Calculated properties

AgAuSe [#63] was studied in optB88-vdW (remark: doubtful: it relaxed to a cell whose proportions differ from the given one's by over 8%), where its shear modulus (VRH average) equals 14.62 GPa, its Young's modulus (Voigt–Reuss–Hill average) equals 39.80 GPa, its isotropic Poisson ratio (VRH) equals 0.362, its longitudinal acoustic velocity (polycrystalline average) equals 2.649 km s⁻¹, its isotropic aggregate V_S equals 1.233 km s⁻¹ and its Debye temperature Θ_D from the average sound velocity equals 147.3 K. Within DFT-r2SCAN, ordered Ga0.4Al0.6As [#160] is found to have an average electron effective mass of 0.10 m₀. Within DFT-PBE, Li5Ta3Cr3 [#63] is found to have an enthalpy of formation of 0.55 eV/atom. CdI2-type SnSe2 (+6.75% [11-20]/[1-100] shear strain) was studied in DFT-HSE06, where its calculated band gap equals 0.65 eV. When unstrained SnSe2 (1T layered hexagonal (trigonal), P-3m1) is measured, the band gap is 1.0 eV (optical absorption).